Simulation summary

## PuGa (I4/mmm), +2.25% uniaxial strain parallel to [110]
GGA-PBEsol results
lattice parameter along the a axis: 6.264 angstrom
c: 8.342 angstrom
calculated density: 12.74 g/cm3
average nearest-neighbor distance ⟨dNN⟩: 2.842 angstrom
minimum first-shell coordination distance d_min of Ga: 2.639 angstrom
maximum distance from Ga to its first-shell neighbors: 2.639 angstrom

## Au2CuSn4 (C2/m), +1.5% equibiaxial strain in (010)
r²SCAN results
lattice parameter along the a axis: 12.97 angstrom
cell length b: 4.123 angstrom
c: 7.187 angstrom
calculated density: 9.676 g/cm3
average nearest-neighbor distance ⟨dNN⟩: 2.717 angstrom
minimum first-shell coordination distance d_min of Cu: 2.700 angstrom

## Rb2Sb2SSe3 (P1)
r²SCAN results
lattice parameter along the a axis: 6.784 angstrom
cell length b: 6.929 angstrom
c: 7.152 angstrom
calculated density: 3.925 g/cm3
average nearest-neighbor distance ⟨dNN⟩: 2.752 angstrom

## In4GaAlAs6 (Cm), +1.6% equibiaxial strain in (001)
r²SCAN results
lattice parameter along the a axis: 18.70 angstrom
cell length b: 4.279 angstrom
c: 8.352 angstrom
calculated density: 5.138 g/cm3
average nearest-neighbor distance ⟨dNN⟩: 2.570 angstrom
minimum first-shell coordination distance d_min of In: 2.630 angstrom

## Ag5Al4 (P-1), +1.5% uniaxial strain parallel to [001]
r²SCAN results
lattice parameter along the a axis: 4.997 angstrom
cell length b: 5.002 angstrom
c: 7.056 angstrom
calculated density: 7.239 g/cm3
average nearest-neighbor distance ⟨dNN⟩: 2.750 angstrom
minimum first-shell coordination distance d_min of Ag: 2.732 angstrom

## HgZn4SeTe4 (Cm), at 6 GPa
HSE results
lattice parameter along the a axis: 21.87 angstrom
cell length b: 4.190 angstrom
c: 5.906 angstrom
calculated density: 6.692 g/cm3
average nearest-neighbor distance ⟨dNN⟩: 2.519 angstrom
minimum first-shell coordination distance d_min of Se: 2.411 angstrom

## MnFeGe (Pmmn), at 4 GPa
r²SCAN results
lattice parameter along the a axis: 3.085 angstrom
cell length b: 3.854 angstrom
c: 6.543 angstrom
calculated density: 7.829 g/cm3
average nearest-neighbor distance ⟨dNN⟩: 2.430 angstrom
minimum first-shell coordination distance d_min of Mn: 2.449 angstrom

## Sc3IrO6 (R-3), +0.5% equibiaxial strain in (0001)
r²SCAN results
lattice parameter along the a axis: 8.924 angstrom
c: 10.34 angstrom
calculated density: 5.913 g/cm3
average nearest-neighbor distance ⟨dNN⟩: 2.067 angstrom
minimum first-shell coordination distance d_min of Ir: 2.061 angstrom
maximum distance from Ir to its first-shell neighbors: 2.095 angstrom

## Ni7AlGe2 (I4/mmm), +1.5% biaxial strain in the (001) plane
r²SCAN results
lattice parameter along the a axis: 3.743 angstrom
c: 17.66 angstrom
calculated density: 7.826 g/cm3
average nearest-neighbor distance ⟨dNN⟩: 2.360 angstrom
minimum first-shell coordination distance d_min of Al: 2.476 angstrom
maximum distance from Al to its first-shell neighbors: 2.646 angstrom

## Cs2NaMnH6 (P-3m1), spins parallel
GGA-PBEsol results
lattice parameter along the a axis: 6.174 angstrom
c: 5.598 angstrom
calculated density: 3.143 g/cm3
average nearest-neighbor distance ⟨dNN⟩: 2.003 angstrom

## ordered Ga0.25Al0.75P (Amm2)
HSE results
lattice parameter along the a axis: 3.867 angstrom
cell length b: 7.733 angstrom
c: 10.94 angstrom
calculated density: 2.788 g/cm3
average nearest-neighbor distance ⟨dNN⟩: 2.367 angstrom

## InGa5Al2P2As6 (Fmm2), -1.5% equibiaxial strain in (001)
r²SCAN results
lattice parameter along the a axis: 7.901 angstrom
cell length b: 7.902 angstrom
c: 22.98 angstrom
calculated density: 4.764 g/cm3
average nearest-neighbor distance ⟨dNN⟩: 2.426 angstrom
minimum first-shell coordination distance d_min of Ga: 2.391 angstrom

## NbCo3Ge2 (P4/mmm)
GGA-PBEsol results
lattice parameter along the a axis: 2.822 angstrom
c: 9.288 angstrom
calculated density: 9.317 g/cm3
average nearest-neighbor distance ⟨dNN⟩: 2.459 angstrom

## BaTiP2 (P4/nmm)
GGA-PBEsol results
lattice parameter along the a axis: 4.683 angstrom
c: 8.966 angstrom
calculated density: 4.174 g/cm3
average nearest-neighbor distance ⟨dNN⟩: 2.541 angstrom

## Cs3Tl2GaO6 (C2/m), -0.75% equibiaxial strain in (010)
HSE results
lattice parameter along the a axis: 5.873 angstrom
cell length b: 10.37 angstrom
c: 6.892 angstrom
calculated density: 8.027 g/cm3
average nearest-neighbor distance ⟨dNN⟩: 2.334 angstrom
minimum first-shell coordination distance d_min of Cs: 2.922 angstrom

## Cd2Mg3S3Se2 (Imm2), -1.6% equibiaxial strain in (010)
r²SCAN results
lattice parameter along the a axis: 4.077 angstrom
cell length b: 4.224 angstrom
c: 28.59 angstrom
calculated density: 3.723 g/cm3
average nearest-neighbor distance ⟨dNN⟩: 2.483 angstrom
minimum first-shell coordination distance d_min of Cd: 2.547 angstrom

## Ti5Mg2 (C2/m), +2.25% uniaxial strain parallel to [010]
r²SCAN results
lattice parameter along the a axis: 9.499 angstrom
cell length b: 4.184 angstrom
c: 6.487 angstrom
calculated density: 3.749 g/cm3
average nearest-neighbor distance ⟨dNN⟩: 2.882 angstrom
minimum first-shell coordination distance d_min of Mg: 2.870 angstrom

## Cu2Cr3TaS8 (R-3m), ↑↑ spin arrangement
GGA-PBEsol results
lattice parameter along the a axis: 7.024 angstrom
c: 16.41 angstrom
calculated density: 5.121 g/cm3
average nearest-neighbor distance ⟨dNN⟩: 2.266 angstrom

## Sn8GePb7 (P-4), -2.4% biaxial strain in the (110) plane
r²SCAN results
lattice parameter along the a axis: 6.671 angstrom
c: 13.07 angstrom
calculated density: 7.069 g/cm3
average nearest-neighbor distance ⟨dNN⟩: 2.821 angstrom
minimum first-shell coordination distance d_min of Pb: 2.746 angstrom
maximum distance from Pb to its first-shell neighbors: 2.961 angstrom

## TiNi2Si3 (R3m), at 1.5 GPa
r²SCAN results
lattice parameter along the a axis: 3.823 angstrom
c: 19.21 angstrom
calculated density: 5.112 g/cm3
average nearest-neighbor distance ⟨dNN⟩: 2.336 angstrom
minimum first-shell coordination distance d_min of Si: 2.309 angstrom
maximum distance from Si to its first-shell neighbors: 2.743 angstrom

## moganite (SiO2) (C2/c), -1.5% uniaxial strain parallel to [100]
r²SCAN results
lattice parameter along the a axis: 13.60 angstrom
cell length b: 4.869 angstrom
c: 8.677 angstrom
calculated density: 2.660 g/cm3
average nearest-neighbor distance ⟨dNN⟩: 1.611 angstrom
minimum first-shell coordination distance d_min of O: 1.609 angstrom
experiment: unstrained SiO2 (amorphous, fused quartz glass): density = 2.2 g/cm³ (293 K)

## rhombohedral perovskite LaCoO3, +1% equibiaxial strain in (0001)
r²SCAN results
lattice parameter along the a axis: 5.483 angstrom
c: 12.86 angstrom
calculated density: 7.316 g/cm3
average nearest-neighbor distance ⟨dNN⟩: 2.034 angstrom
minimum first-shell coordination distance d_min of Co: 1.939 angstrom
maximum distance from Co to its first-shell neighbors: 1.939 angstrom
experiment: unstrained LaCoO3 (perovskite, R-3c): density = 7.3 g/cm³ (from unit-cell volume); unstrained LaCoO3 (rhombohedral perovskite, R-3c): a = 5.379 Å

## C5H13N3O3 (P-1), -1% equibiaxial strain in (001)
r2SCAN+D3(BJ) results
lattice parameter along the a axis: 6.352 angstrom
cell length b: 6.611 angstrom
c: 10.41 angstrom
calculated density: 1.317 g/cm3
average nearest-neighbor distance ⟨dNN⟩: 1.109 angstrom
minimum first-shell coordination distance d_min of C: 1.088 angstrom
experiment: C5H13N3O3 (P-1): a = 6.439, b = 6.765, c = 10.527 Å (single crystal, 120 K, single-crystal X-ray diffraction, on the paper's own axes)

## BaVNiP2 (I-4m2), -2% biaxial strain in the (001) plane
GGA-PBEsol results
lattice parameter along the a axis: 3.785 angstrom
c: 12.77 angstrom
calculated density: 5.610 g/cm3
average nearest-neighbor distance ⟨dNN⟩: 2.487 angstrom
minimum first-shell coordination distance d_min of Ba: 3.287 angstrom
maximum distance from Ba to its first-shell neighbors: 3.785 angstrom

## RuPt3 (P4/nmm), at 5 GPa
r²SCAN results
lattice parameter along the a axis: 2.723 angstrom
c: 15.79 angstrom
calculated density: 19.47 g/cm3
average nearest-neighbor distance ⟨dNN⟩: 2.690 angstrom
minimum first-shell coordination distance d_min of Ru: 2.593 angstrom
maximum distance from Ru to its first-shell neighbors: 2.747 angstrom

## Ag4CuNiSn2 (Pm), +0.5% uniaxial strain along [100]
r²SCAN results
lattice parameter along the a axis: 5.264 angstrom
cell length b: 4.516 angstrom
c: 5.772 angstrom
calculated density: 9.597 g/cm3
average nearest-neighbor distance ⟨dNN⟩: 2.687 angstrom
minimum first-shell coordination distance d_min of Cu: 2.653 angstrom

## Y2Co4Si3P (P4mm), spin-unpolarized
GGA-PBEsol results
lattice parameter along the a axis: 3.812 angstrom
c: 9.594 angstrom
calculated density: 6.298 g/cm3
average nearest-neighbor distance ⟨dNN⟩: 2.379 angstrom

## Y5LiIn4 (P4/mmm)
r²SCAN results
lattice parameter along the a axis: 3.644 angstrom
c: 19.75 angstrom
calculated density: 5.765 g/cm3
average nearest-neighbor distance ⟨dNN⟩: 3.233 angstrom
minimum first-shell coordination distance d_min of In: 3.205 angstrom
maximum distance from In to its first-shell neighbors: 4.055 angstrom

## MgV2O4 (Cmcm), no spin
r²SCAN results
lattice parameter along the a axis: 2.728 angstrom
cell length b: 9.449 angstrom
c: 9.802 angstrom
calculated density: 4.999 g/cm3
average nearest-neighbor distance ⟨dNN⟩: 1.991 angstrom
experiment: MgV2O4 (magnesiocoulsonite, Fd-3m): density = 4.31 g/cm³

## Pd6CoAl2 (Fmmm), +2% equibiaxial strain in (001)
GGA-PBEsol results
lattice parameter along the a axis: 4.066 angstrom
cell length b: 10.62 angstrom
c: 11.71 angstrom
calculated density: 9.873 g/cm3
average nearest-neighbor distance ⟨dNN⟩: 2.532 angstrom
minimum first-shell coordination distance d_min of Al: 2.501 angstrom

## YAgS2 (C2/m)
r²SCAN results
lattice parameter along the a axis: 14.90 angstrom
cell length b: 4.028 angstrom
c: 6.969 angstrom
calculated density: 4.634 g/cm3
average nearest-neighbor distance ⟨dNN⟩: 2.569 angstrom
β angle of the conventional unit cell: 116.6 degrees

## Cd3Hg2S3Te2 (I-4m2), +1.2% uniaxial strain parallel to [001]
HSE results
lattice parameter along the a axis: 4.354 angstrom
c: 31.02 angstrom
calculated density: 6.156 g/cm3
average nearest-neighbor distance ⟨dNN⟩: 2.635 angstrom
minimum first-shell coordination distance d_min of Te: 2.800 angstrom
maximum distance from Te to its first-shell neighbors: 2.804 angstrom